Calculated properties

With DFT (r2SCAN), we obtain for ordered Ge0.75Si0.25(10-10) (P63mc) (H-capped slab of thickness 10.4 Å) an electron affinity χ of 3.6 eV.
Calculations on tetragonal Fe2BaAs2(101) (film thickness 7.6 Å) with DFT (PBE) (remark: doubtful) yield a workfunction of 3.1 eV. Experiment gives Fe2BaAs2 (122-type iron arsenide, I4/mmm) a work function of 1.8 eV ((001) face, photoemission spectroscopy).
Calculations on P substituting for C in Hf4C3N (Pm-3m) (1 in 12) with MACE-MPA-0 (machine-learned potential) yield a ΔE_sub of 1.2 eV.
Calculations on a two-dimensional structure of ScHO2 (Cmc21) (1L) with HSEsol yield an electron affinity χ of 0.9 eV.
Calculations on antifluorite Li2Se (Fm-3m) with PBE+D3 yield an atomic volume of 17 Å^3/atom. In experiments on it, the volume is 18.05 Å³/atom (diffraction).
With MACE-MPA-0 (machine-learned potential), we obtain for InAlGa2Sb4 (Pmm2) a modulus of rigidity (Hill average) of 23.04 GPa, an E_VRH of 59.40 GPa, a Γ-point frequency of the computational cell's topmost phonon branch of 287.8 cm⁻¹, a mixing enthalpy with respect to Pmm2 InGa3Sb4 and Pmm2 InAl3Sb4 of -1.137 meV atom⁻¹, a Voigt-Reuss-Hill Poisson ratio ν_VRH of 0.289 and an empirical Vickers hardness estimate of 3.479 GPa.
With DFT (PBE), we obtain for ZnCd2S2Se(010) (Imm2) (film thickness 8.3 Å) an average nearest-neighbor distance ⟨d_NN⟩ of 2.453 Å, a vertical distance between the film's topmost and bottommost nuclei of 6.710 Å and a smallest interatomic separation of 2.337 Å.
Calculations on ReBaH9 (P63/mmc) with PET-OMAD-S (machine-learned potential) yield an atomic volume of 10 Å^3/atom.
With PBE+D3(BJ), we obtain for zinc-blende ZnTe(110) (film thickness 8.7 Å) an E_vac − E_VBM of 5.2 eV. In the lab, the (110) surface of ZnTe (F-43m) shows an ionisation energy of 5.76 eV ((110) face).
Calculations on cubic CdSe (F-43m) with DFT (PBE) yield a CBM effective mass of 0.05 m_0. Experimentally, CdSe (F-43m) has an electron mass of 0.119 m_e (film, doped, 10.5 nm, 4.2 K, cyclotron resonance).
Calculations on neutral V_W in WN (P63/mmc) (in the nitrogen-rich limit, using a cell of 36 atoms) with PET-MAD-S 1.6 (machine-learned potential) yield a defect formation enthalpy ΔH_f of -2.0 eV.
With PBE0@PBE, we obtain for the (110) surface of SnHfO4 (I41md) (4.8 Å film) a calculated band gap of 4.8 eV.
Calculations on a sheet of PtS2 (under +2% of biaxial strain in its plane) with hybrid DFT (HSE06) yield an E_vac − E_VBM of 6.9 eV.
With DFT (PBE), we obtain for ordered Ge0.25Si0.75C(010) (Cm) (film thickness 4.3 Å) an E_vac − E_VBM of 4.7 eV.
With DFT (PBE), we obtain for a thin (100)-oriented layer of SnO2 (around 7 Å in thickness) an E_vac − E_VBM of 8.0 eV.
With DFT (PBEsol), we obtain for Ga3Ta2(100) (P4/m) (film thickness 15.8 Å) an electronic density of states near the Fermi level (within about 0.2 eV) of 0.473 states/eV per atom.
Calculations on SrCa7 (P-6m2) with DFT-LDA yield a ΔE_mix vs. P63/mmc Sr and P63/mmc Ca of 4.312 meV atom⁻¹.
With r²SCAN+D3(BJ), we obtain for Na3LiC2O6 (Cm) (remark: doubtful) a directionally averaged hole effective mass (harmonic mean) of 2.956 m_0.
With DFT (PBEsol), we obtain for the (11-20) surface of CuPt-ordered Ga2PAs (R3m) (4.0 Å film) an electron affinity χ of 4.4 eV.
Calculations on neutral V_Bi (site 2 of 2) in ordered BiSbSe0.5Te2.5 (Cm) (30-atom supercell, elemental reference states) with PBE+D3(BJ) yield a defect formation enthalpy ΔH_f of 2.5 eV.
Calculations on ordered HfSi0.5Ge0.5O4 (C222) with PBE0@PBE yield a calculated band gap of 5.7 eV.
With r²SCAN+D3(BJ), we obtain for KRb2Au3Sb2 (R-3m) an E_f of -0.5 eV atom⁻¹.
With DFT (r2SCAN), we obtain for neutral V_Si (site 1 of 2) in NiPdSi2 (Pmn21) (32-atom supercell, elemental reference states) a defect formation enthalpy ΔH_f of 1.1 eV.
Calculations on ZnGeO3 (C2/m) with DFT (PBE) yield a mean separation ⟨d⟩ between germanium and its 6 closest neighbors of 1.959 Å.
With DFT (PBE), we obtain for Hf2MgN3I (P4/mmm) an electronic density of states near the Fermi level (within about 0.2 eV) of 0.225 states/eV per atom.
Calculations on In2Sc2GaAlN6 (Cm) with RPBE yield a calculated band gap of 1.9 eV.
Calculations on ThOS (P4/nmm) with SevenNet-0 (machine-learned potential) yield an atomic volume of 18 Å^3/atom. When it is measured, the volume is 17.66 Å³/atom (diffraction).
With PET-OMat-S (machine-learned potential), we obtain for GaPt2Sb (Pmn21) (remark: without LO-TO splitting) a highest phonon wavenumber at q = 0 (without LO–TO splitting) of 211 cm⁻¹.
Calculations on the (11-20) surface of In2PAs (R3m) (6.4 Å film) with DFT (PBE) yield an average nearest-neighbor distance ⟨d_NN⟩ of 2.591 Å, a vertical distance between the film's topmost and bottommost nuclei of 4.893 Å and a smallest interatomic separation of 2.544 Å.
Calculations on In3PAsSb(010) (Cm) (film thickness 6.5 Å) with DFT-LDA yield an E_vac − E_VBM of 5.1 eV.
With DFT (PBEsol), we obtain for neutral V_N in B2NP (R3m) (28-atom supercell, elemental reference states) (remark: doubtful: it includes the strain energy of another functional's geometry) a defect formation enthalpy ΔH_f of 1.9 eV.
Calculations on VHfO4 (Pmn21) with DFT (PBE) yield a highest spin magnetic moment among all atomic sites of 1.042 μB.